Simulation summary

With BEEF-vdW, we obtain for cubic CaInLiY (F4̄3m) a volume of 27.4 Å³ per atom.

Calculations on orthorhombic In₂NbRh₄Ta₃ (Amm2) (+1.6% biaxial strain in the (010) plane) with HSE06 hybrid DFT yield a volume of 17.1 Å³ per atom.

Calculations on tetragonal zirconium diantimonide (I4/mcm) with MS-B86bl yield a volume of 24.0 Å³ per atom. Measurements on ZrSb2 (Pnnm) find a volume of 24.13 Å³/atom (diffraction).

With DFT (PBEsol), we obtain for tetragonal Ag₂Ti (P4/nmm) a volume of 16.6 Å³ per atom.